Computed values

rhombohedral Pd₃CuSn₂Sb₆ in R3̄, #148 was studied in MACE-MPA-0 (machine-learned potential) (remark: without LO-TO splitting), where its highest zone-center phonon equals 175 cm-1.

Within r2SCAN meta-GGA, Ga4P3Bi in I-42m is found to have a lattice constant a of 5.665 Å, a lattice constant c of 11.29 Å, a density of 5.322 g/cm³ and a mean distance to the nearest neighbour of 2.410 Å.

tetragonal CsRbReO₄ in I4̄, #82 was studied in DFT (PBEsol), where its lowest optical phonon at the zone centre (negative if imaginary) equals 40.18 cm⁻¹.

Ba4AgAuO6 in Cmcm (at 20 GPa) was studied in r2SCAN meta-GGA (remark: doubtful: the result may have an error that comes from the set-up or the analysis), where its electron effective mass equals 0.97 m_e.

Within HSE06 hybrid DFT, Mo2IrAg2Pt3 in Pmm2 is found to have a density of states within about 0.2 eV of the Fermi level of 0.684 states/eV per atom.

Ti₅Al₂C₃ MAX phase (-2% biaxial strain in the (11-20) plane) was studied in HSE06 hybrid DFT, where its density of states within about 0.2 eV of the Fermi level equals 0.226 states/eV per atom.

Within PBEsol0, monoclinic C₉H₄ClN₃S₂ in P2₁/c, #14 is found to have a computed band gap of 2.99 eV.

Within PBEsol+SOC, hexagonal CeSeF in P6₃/mmc, #194 is found to have a density of states within about 0.2 eV of the Fermi level of 2.892 states/eV per atom, a largest spin moment on one atom of 0.855 μB and a largest orbital moment on one atom, in size of 0.935 μB.

Experimentally, Sr (Fm-3m) has a volume of 56.32 Å³/atom (diffraction). bcc strontium was studied in PET-OMAD-S (machine-learned potential), where its volume equals 51.1 Å³/atom.

C14H8Se2 in P21/c (+2% biaxial strain in the (100) plane) was studied in GW (G₀W₀@r2SCAN), where its computed smallest direct gap equals 4.263 eV.

Within PET-OMat-S (machine-learned potential), orthorhombic uranium borocarbide in Cmcm, #63 (+2.4% biaxial strain in the (001) plane) is found to have a lowest optical phonon at the zone centre (negative if imaginary) of 114.0 cm⁻¹.

Within r2SCAN meta-GGA, Ti6CuTe2 in P-62m is found to have a formation energy of -0.42 eV/atom.

trigonal MgCePd₂P₂ in P3̄m1, #164 was studied in r2SCAN+rVV10, where its formation energy equals -1.04 eV/atom.

chalcopyrite CuBSe₂ in I4̄2d, #122 (at 6 GPa) was studied in DFT (PBEsol), where its hole mass (harmonic mean over directions) equals 0.332 m_e.

Within r2SCAN meta-GGA, rhombohedral WCo₄NiSi₉ in R3m, #160 (-1.2% uniaxial strain along [1-100]) is found to have a density of states within about 0.4 eV of the Fermi level of 0.308 states/eV per atom, an energy relative to the unstrained cell of 1.516 meV/atom and a uniaxial stress, positive in tension of -2.986 GPa.

Within HSE06 hybrid DFT, TiFe4Ir in F-43m (spins up-up-down-down) is found to have a largest spin moment on one atom of 2.925 μB.

Experiment gives C9H8INO2S (P-1) a volume of 12.69 Å³/atom (298 K, diffraction). Within r2SCAN+D3(BJ), triclinic C₉H₈INO₂S in P1̄, #2 is found to have a volume of 11.9 Å³/atom.

tetragonal PdAgSn₄ in P4/mmm, #123 was studied in PET-OMAD-S (machine-learned potential), where its bulk modulus equals 70 GPa.

Ge4STe3 in R3m (+0.5% biaxial strain in the (0001) plane) was studied in r2SCAN meta-GGA, where its energy relative to the unstrained cell equals 0.269 meV/atom and its mean in-plane stress, positive in tension equals 0.333 GPa.

Within HSE06 hybrid DFT, Ca4Bi2O in I4/mmm (+1.5% biaxial strain in the (100) plane) is found to have a computed band gap of 1.43 eV.

Within HSE06 hybrid DFT, orthorhombic Cd₂Hg₃S₄Se in Imm2, #44 (on the lattice of Mg2Hg3S4Se) is found to have a computed smallest direct gap of 0.986 eV.

monoclinic Pd₅PtSn₈ in P2/m, #10 (+2.4% shear strain between [001] and [010]) was studied in SevenNet-l3i5 (machine-learned potential), where its energy relative to the unstrained cell equals 0.796 meV/atom and its shear stress equals 0.488 GPa.

Within r2SCAN meta-GGA, tetragonal FeCu₁₂In₃ in P4/mmm, #123 (+3% uniaxial strain along [100]) is found to have a volume of 13.4 Å³/atom.

Within r2SCAN meta-GGA, MgLaIrGe2 in C2 is found to have a volume of 20.0 Å³/atom.

rhombohedral Al₆N₅As in R3, #146 (+1% biaxial strain in the (0001) plane, other dimensions held) was studied in HSE06 hybrid DFT, where its computed band gap equals 3.09 eV.

Within HSE06+D3(BJ), C10H6Br2AgI4N2 in P-1 (at 3 GPa) is found to have a volume of 15.2 Å³/atom.

tetragonal RuTiTaO₆ in P4₂nm, #102 (-1.5% biaxial strain in the (001) plane, other dimensions held) was studied in PBEsol+DMFT, where its largest lasting moment of a d shell in the paramagnet equals 0.900 μB and its largest instantaneous moment of a d shell equals 1.414 μB.

Within PET-OMAD-S (machine-learned potential), tetragonal PtLi₈ in I4/mmm, #139 is found to have an elastic constant C44 of 14.63 GPa, a Poisson's ratio (Hill average) of 0.266, a longitudinal speed of sound in a polycrystal of 3.646 km/s, a transverse speed of sound in a polycrystal of 2.060 km/s and an elastic Debye temperature of 266.9 K.

Within vdW-DF2, TaTiV5Pd in Immm is found to have a density of states within about 0.2 eV of the Fermi level of 1.525 states/eV per atom.

rhombohedral Cd₃Zn₂Se₂Te₃ in R3m, #160 was studied in r2SCAN meta-GGA, where its hole mass (harmonic mean over directions) equals 0.290 m_e.

Within PET-MAD-S 1.6+D3(BJ) (machine-learned potential), monoclinic Ga₄PAsBiSb in Pm, #6 is found to have a formation energy of -0.22 eV/atom.

Measurements on Si (Fd-3m) find a shear modulus of 66.2 GPa and a Young's modulus of 160 GPa (300 K, nominal value). Within r2SCAN meta-GGA, simple cubic silicon is found to have a density of states within about 0.2 eV of the Fermi level of 0.395 states/eV per atom, a shear modulus (Hill average) of 29.23 GPa, a Young's modulus (Hill average) of 80.08 GPa, an elastic constant C11 of 186.6 GPa, an elastic constant C12 of 60.36 GPa and an elastic constant C44 of 16.44 GPa.